[MACE-MPA-0 (machine-learned potential)] Sn2Si3 (space group Imm2), -1% biaxial strain in the (100) plane: average volume per atom = 25.6 Å³/atom
[SevenNet-0 (machine-learned potential)] Sr4RuIrO8 (space group C2/m), -3% biaxial strain in the (010) plane: average volume per atom = 13.9 Å³/atom
[PET-OMat-S (machine-learned potential)] PbSiGe2 (space group P2): average volume per atom = 22.1 Å³/atom
[GFN1-xTB (tight binding)] RuCo2NiSi8 (space group P2/m), -3.6% biaxial strain in the (100) plane: average volume per atom = 15.1 Å³/atom
[PET-OMat-S+D3(BJ) (machine-learned potential)] TaMo3S5Se3 (space group P3m1): average volume per atom = 18.6 Å³/atom
[DFT (PBEsol)] MnFe2PdB2 (space group Cmm2), +3% biaxial strain in the (100) plane: average volume per atom = 9.8 Å³/atom
[SevenNet-0 (machine-learned potential)] RbYCuN2 (space group P-4m2): average volume per atom = 21.4 Å³/atom
[DFT (r2SCAN)] In3Al2As5 (space group R3m), -1% biaxial strain in the (0001) plane: average volume per atom = 25.8 Å³/atom
[GFN1-xTB (tight binding)] Si7C6Ge (space group Cm), at 4 GPa: average volume per atom = 12.7 Å³/atom
[DFT (PBE)] RhPtCu6 (space group P-6m2): average volume per atom = 12.7 Å³/atom
[SevenNet-l3i5 (machine-learned potential)] HfWC2 (space group R-3m): average volume per atom = 11.4 Å³/atom
[DFT (PBE)] CdSiCS (space group P3m1), -1% uniaxial strain along [0001]: average volume per atom = 15.9 Å³/atom
[DFT (PBEsol)] Ga3AlN2P2 (space group P3m1): average volume per atom = 15.2 Å³/atom
[DFT (PBE)] Pt2SiGe (space group Pmc21), +0.5% biaxial strain in the (001) plane: average volume per atom = 16.2 Å³/atom
[DFT (r2SCAN)] lautite (CuAsS): average volume per atom = 19.3 Å³/atom; vs observed: volume 19.37 Å³/atom (diffraction)
[DFT (PBEsol)] GeMoO5 (space group Pmn21), -1.5% uniaxial strain along [010]: average volume per atom = 12.1 Å³/atom
[PBE+D3(BJ)] P (space group Cmce), +0.8% biaxial strain in the (010) plane: average volume per atom = 17.9 Å³/atom; vs observed: unstrained P (Cmce): volume 19.03 Å³/atom (293 K, diffraction)
[DFT (r2SCAN)] Bi4AsO4I (space group C2/m), +0.75% uniaxial strain along [001]: average volume per atom = 20.5 Å³/atom
[PET-OMat-S (machine-learned potential)] Ag4CuNiSn2 (space group Pm), +0.8% biaxial strain in the (100) plane: average volume per atom = 17.6 Å³/atom
[DFT (PBEsol)] DyAuGe (space group P63mc): average volume per atom = 20.4 Å³/atom; vs observed: volume 20.46 Å³/atom (diffraction)
[DFT (PBEsol)] KSrCO3F (space group P-6m2): average volume per atom = 15.9 Å³/atom; vs observed: volume 16.07 Å³/atom (293 K, diffraction)
[DFT (LDA)] B2 IrAl (space group Pm-3m): average volume per atom = 13.1 Å³/atom
[DFT (PBEsol)] Al2BN3 (space group P3m1): average volume per atom = 9.0 Å³/atom
[DFT (r2SCAN)] HfZrN2 (space group P4/mmm): average volume per atom = 11.8 Å³/atom
[GFN1-xTB (tight binding)] Ga5AlAs6 (space group P3m1): average volume per atom = 23.7 Å³/atom
[MACE-MPA-0 (machine-learned potential)] CsCl-type LiAg (space group Pm-3m): average volume per atom = 16.1 Å³/atom; vs observed: volume 15.90 Å³/atom (diffraction)
[MS2] bcc indium, +2% uniaxial strain along [111]: average volume per atom = 25.6 Å³/atom; vs observed: unstrained In (I4/mmm): volume 26.02 Å³/atom (diffraction)
[PET-OMat-S (machine-learned potential)] ZrSiC2 (space group P3m1): average volume per atom = 13.5 Å³/atom
[PET-MAD-S 1.6 (machine-learned potential)] In3GaP4 (space group Cmmm): average volume per atom = 19.9 Å³/atom
[rigid-ion Morse (force field)] Mn2ZrTiO6 (space group R3), +2.4% biaxial strain in the (0001) plane (remark: not the ground state): average volume per atom = 12.1 Å³/atom
[PBE+D3(BJ)] tellurium-I: average volume per atom = 32.0 Å³/atom; vs observed: volume 33.99 Å³/atom (diffraction)
[AM05] 2H-silicon carbide: average volume per atom = 10.5 Å³/atom; vs observed: volume 10.34 Å³/atom (diffraction)